First-principles data

When MoPt3 (P63/mmc) is calculated with DFT-HSE06, the bulk modulus B_0 is 297 GPa.

We ran DFT-PBEsol on tetragonal Al4Pd5Hf (P4/mmm) and found that its calculated E_g is 0.0 eV.

We ran DFT-HSE06 on paramelaconite (Cu4O3) ((110) biaxial strain, ε = -0.8%) and found that its maximum local spin moment is 0.724 μ_B. Measurements on unstrained Cu4O3 (I41/amd) find an ordered moment of 0.46 μB (single crystal, for Cu, single-crystal neutron diffraction).

We ran OFR2 on orthorhombic AlGaTl3Sb5 (Imm2) and found that its calculated E_g is 0.0 eV.

We ran DFT-r2SCAN on rhombohedral HfSrSb2 (R-3m) and found that its mass density is 7.032 g/cm^3, its mean distance to the closest neighbouring atom is 3.034 angstrom, its cell length a is 4.289 angstrom, its c-axis length is 22.67 angstrom and its mean bond length between the Hf site and its 6 nearest neighbours is 2.946 angstrom.

When rhombohedral ZrCdF6 (R-3) is calculated with DFT-PBEsol, the calculated direct band gap is 6.350 eV.

We ran PET-OMat-S (machine-learned potential) on tetragonal Ga8CoLa2 (P4/mmm) and found that its average volume per atom is 20 Å^3/atom.

We ran MACE-MPA-0 (machine-learned potential) on orthorhombic GaNiF5 (Immm) (remark: without LO-TO splitting) and found that its maximum zone-center phonon frequency (no LO-TO splitting) is 681 cm^-1.

When Sb2InSn (P4/mmm) (-1% biaxial strain in the (001) plane) is calculated with r²SCAN+D3(BJ), the average of the two in-plane principal stresses (tension taken as positive) is -1.657 GPa.

When a sheet of In2O is calculated with DFT-r2SCAN, the vacuum work function is 4.4 eV.

We ran PET-MAD-S 1.6 (machine-learned potential) on zinc-blende InSb (F-43m) and found that its average volume per atom is 35 Å^3/atom. Measurements on InSb (F-43m) find a volume of 33.98 Å³/atom (diffraction).

We ran DFT-r2SCAN on monoclinic ordered Pt2Al2.5In0.5 (Cm) and found that its cell length a is 12.91 angstrom, its lattice parameter b is 4.249 angstrom, its c-axis length is 7.392 angstrom, its mass density is 10.29 g/cm^3, its mean distance to the closest neighbouring atom is 2.551 angstrom and its angle between the a and c axes of the conventional cell is 124.9 degrees.